DFT results

Sr6Se3TeS2 [C2/m] was studied in HSE (remark: without LO-TO splitting), where its highest Γ-point phonon frequency equals 204 cm-1. Within r²SCAN, WMnRuAl [F-43m] is found to have a mass density of 11.41 g/cm^3, a ⟨d_NN⟩ of 2.588 Å, a unit-cell edge length a of 5.978 Å and an average distance from the Ru site to its 8 nearest neighbors of 2.588 Å. Mg3ZnO4 [Pmm2] was studied in GGA-PBEsol, where its frequency of the lowest Γ-point optical mode (negative values denote imaginary frequencies) equals 90.80 cm-1, its κ_l,avg (300 K) equals 25.03 W/m·K and its isotropic average of the lattice thermal conductivity tensor at room temperature in the absence of isotopic disorder equals 25.86 W/m·K. Within HSE, SnGe2 [P-3m1] ((0001) plane strained biaxially by +1%) is found to have a theoretical band gap of 0.00 eV. Mn3HgTe4 [P1] was studied in PET-OMat-S (machine-learned potential), where its E_form equals -0.11 eV per atom. Within optB88-vdW, MgSiO3 [C2/m] (ε_biax = +2.4% in the (001) plane, all other strains zero) is found to have a strain energy of 11.19 meV per atom and an avg. in-plane stress (+ = tension) of 6.940 GPa. BeMg4Se3Te2 [Imm2] was studied in GGA-PBEsol, where its frequency of the lowest Γ-point optical mode (negative values denote imaginary frequencies) equals 32.89 cm-1, its ε_∞ (isotropic average) equals 5.520 and its long-wavelength index of refraction (isotropic average) equals 2.349. Within GGA-PBEsol, CsNbO3 [P4mm] is found to have a cell volume per atom of 17.6 A^3/atom. Experiment gives CsNbO3 (P21/c) a volume of 18.67 Å³/atom (diffraction). Within HSE, L10 NiFe (uniaxially strained by +3% along [100], zero transverse strain) (remark: doubtful) is found to have a strain energy of 10.34 meV per atom. Pt2S2SeTe [P1] was studied in HSE06+D3(BJ), where its cell volume per atom equals 18.7 A^3/atom. Within GGA-PBEsol, CuIn3As2S2 [P-4m2] is found to have a cell volume per atom of 24.3 A^3/atom. Within r²SCAN, ZrCuIn [P63/mmc] (remark: doubtful) is found to have a resistivity ρ at 300 K of 34.5 μΩ·cm. Within HISS, Ga2GeSe [I-42d] is found to have a θ_D from the mean sound velocity of 321.3 K. TiRu7 [Fmm2] was studied in GGA-PBEsol, where its theoretical band gap equals 0.00 eV. Within GGA-PBEsol, Sr2Cu [I4/mcm] is found to have a cell volume per atom of 33.5 A^3/atom. Within DD-r2SCANH, NaZr2N3 [P-3m1] is found to have a theoretical band gap of 3.06 eV.